Calculated properties

* TaNbSb (space group P4/nmm): r2SCAN volume 21.3 Å³/atom
* Tc₂Ti₂Sc (space group R3̄m, no. 166): r2SCAN volume 16.3 Å³/atom
* A15 AuZr₃ (space group Pm3̄n, no. 223): LAK volume 22.0 Å³/atom; vs expt.: volume 20.64 Å³/atom (diffraction)
* RbCa2La2BiFe2TiO12 (space group P-1): r2SCAN volume 14.0 Å³/atom
* Ba2(O2)(OH)2 (space group P21/c): r2SCAN volume 14.4 Å³/atom
* LiGeO₂F (space group P2₁/m, no. 11): r2SCAN+rVV10 volume 8.8 Å³/atom
* CdAgYF₆ (space group P6̄, no. 174): r2SCAN volume 12.5 Å³/atom
* Al₂PdRu (space group Pmma, no. 51): r2SCAN volume 13.6 Å³/atom
* RbScF4 (space group Pmmn): r2SCAN volume 16.5 Å³/atom
* AuAgRh₂Mg₄Sb₄ (space group I4̄, no. 82): r2SCAN+rVV10 volume 21.0 Å³/atom
* InAlP2 (space group P41212): r2SCAN+rVV10 volume 23.9 Å³/atom
* Au₂Ta₃Ti₂ (space group I4/mmm, no. 139): r2SCAN volume 17.3 Å³/atom
* AlCu₂ (space group I4/mmm, no. 139): r2SCAN volume 12.3 Å³/atom
* antiperovskite Mg₃AsN (space group Pm3̄m, no. 221): r2SCAN volume 14.8 Å³/atom
* SnHg₆As₂S₂F₆ (space group P3m1, no. 156): r2SCAN volume 25.3 Å³/atom
* AlScN₂ (space group P3m1, no. 156): r2SCAN volume 11.3 Å³/atom
* Cd₁₄SiTe₁₆ (space group I4̄2m, no. 121): r2SCAN+rVV10 volume 34.3 Å³/atom
* Al₃Na₃K₆H₄F₁₄ (space group Immm, no. 71): r2SCAN volume 13.2 Å³/atom
* Pt₂RuSb₂As₂Te₂ (space group Pbca, no. 61): r2SCAN+rVV10 volume 20.9 Å³/atom
* V₂TiBC₂ (space group Cmcm, no. 63): r2SCAN volume 9.4 Å³/atom
* Pa₂BaO₆ (space group P3̄1m, no. 162): r2SCAN volume 18.6 Å³/atom
* LiTlBaMgCrO₁₂AsP (space group P3̄, no. 147): r2SCAN volume 13.1 Å³/atom
* RuCrB₈ (space group P2₁2₁2, no. 18): r2SCAN volume 7.8 Å³/atom
* Th₃CeO₈ (space group R3̄m, no. 166): r2SCAN volume 14.3 Å³/atom
* Al₅MgLu₅SiO₁₈ (space group P2₁, no. 4): r2SCAN volume 9.7 Å³/atom
* CoY₃Li₂C₃ (space group P4₂/mmc, no. 131): r2SCAN volume 15.9 Å³/atom
* Mo₆MgSrS₈ (space group P1, no. 1): r2SCAN+rVV10 volume 18.9 Å³/atom
* TiLiSiO₄ (space group P4₁22, no. 91): HSE06 volume 9.4 Å³/atom
* Zr₃CrSc₂N₆ (space group P2/m, no. 10): r2SCAN volume 11.3 Å³/atom
* HfGd₂O₅ (space group Cmcm, no. 63): r2SCAN volume 16.0 Å³/atom
* BaCaSc6Au8Ge8 (space group P3): r2SCAN volume 20.2 Å³/atom
* Ta3V2BeSi3 (space group P63/mcm): LDA volume 13.2 Å³/atom